* Ta4Ti3 (P6/mmm), on the lattice of Ta4V3: HSE06 calculated band-gap energy 0.00 eV
* AlB4N5 (Imm2), +1% biaxial strain in the (001) plane: PBEsol calculated band-gap energy 3.02 eV
* half-Heusler GePtTi (F-43m): ωB97X calculated band-gap energy 5.67 eV
* K3O4V (Imm2): HISS calculated band-gap energy 5.35 eV
* Fe2Al3 (P-3m1): PBEsol+DMFT (remark: not the ground state) calculated band-gap energy 0.00 eV
* Al4Ti2Y (I4/mmm): PBEsol+DMFT calculated band-gap energy 0.00 eV
* ordered Hg0.5Zn0.5Te (P-4m2): HSE06 calculated band-gap energy 0.90 eV
* ordered ZnS0.4Se0.6 (Imm2), -1.2% uniaxial strain along [010]: OFR2 calculated band-gap energy 1.69 eV; vs observed: ZnS0.4Se0.6 (alloy, F-43m): band gap 2.83 eV (film, optical transmittance)
* A15 Nb3Si: r2SCAN+D3(BJ)-ATM+SOC calculated band-gap energy 0.00 eV; vs observed: band gap 0 eV (a metal, no gap)
* MgV2O6 (C2/m), +0.8% biaxial strain in the (001) plane: DD-r2SCANH (remark: doubtful: this method may have relaxed the cell to another structure than the given one) calculated band-gap energy 5.26 eV
* NbTe4 (P4/mcc): HSE06 calculated band-gap energy 0.00 eV; vs observed: band gap 0 eV (metallic, no gap)
* As3In4N (R3m), -2.4% biaxial strain in the (0001) plane: HSE06 calculated band-gap energy 0.00 eV
* Pb3SeTe3Zn (Cm): HSEsol (remark: doubtful: the k-points may have missed a band edge, or a crossing of bands) calculated band-gap energy 0.87 eV
* ordered Mg0.75Zn0.25O (P3m1), +0.75% biaxial strain in the (0001) plane: PBE0 calculated band-gap energy 4.54 eV
* BaMn2Sn2 (I4/mmm), +0.75% shear strain between [100] and [001]: HISS calculated band-gap energy 0.00 eV
* CdS (R3m): PBEsol calculated band-gap energy 1.07 eV; vs observed: CdS (P63mc): band gap 2.4 eV (295 K)
* Ga6InN4Sb3 (Cm): HSE06 calculated band-gap energy 0.00 eV
* TiPt2Se6 (P-3m1), at 2 GPa: HSE06+D3(BJ) calculated band-gap energy 0.00 eV
* Ag2CTi2 (R-3m): HSE06 calculated band-gap energy 0.00 eV
* Zn3CdGa2P2N8 (P1): HSE06 calculated band-gap energy 3.11 eV
* InSSb (C2/m): B1WC calculated band-gap energy 1.52 eV
* CdZn5Te6 (P3m1): HLE16 calculated band-gap energy 1.77 eV
* ZnSnSb2 (I-42d), -3% uniaxial strain along [110]: LDA+SOC calculated band-gap energy 0.00 eV; vs observed: unstrained ZnSnSb2 (chalcopyrite, I-42d): band gap 0.4 eV
* lithium niobate-type MgO3Ti, -0.5% uniaxial strain along [0001]: DD-r2SCANH calculated band-gap energy 5.59 eV; vs observed: unstrained MgO3Ti (geikielite, R-3): band gap 3.7 eV
* CdMgSe4Zn2 (P-42m): HSE06 calculated band-gap energy 2.37 eV
* chalcopyrite AgAlS2 (I-42d), -1.2% biaxial strain in the (001) plane: DD-PBE0 calculated band-gap energy 3.24 eV; vs observed: unstrained AgAlS2 (chalcopyrite, I-42d): band gap 3.13 eV
* CuMg4Rh (I422): HSE06 calculated band-gap energy 0.00 eV
* HfInLiPt (F-43m): evGW@r2SCAN calculated band-gap energy 1.56 eV
* eta-AuSn4 (Ccce), +1.6% biaxial strain in the (010) plane, other dimensions held: HISS+SOC calculated band-gap energy 0.00 eV
* L12 Ni3Sn (Pm-3m), -0.8% uniaxial strain along [001]: HSE06 calculated band-gap energy 0.00 eV; vs observed: unstrained Ni3Sn (P63/mmc): band gap 0 eV (metallic, no gap)
* FrLi3S2 (P-3m1), -1% biaxial strain in the (10-10) plane: DD-PBE0 calculated band-gap energy 4.88 eV
* O2Pt (R-3m): HSE06+D3 calculated band-gap energy 3.10 eV; vs observed: O2Pt (P-3m1): band gap 1.3 eV (film, optical)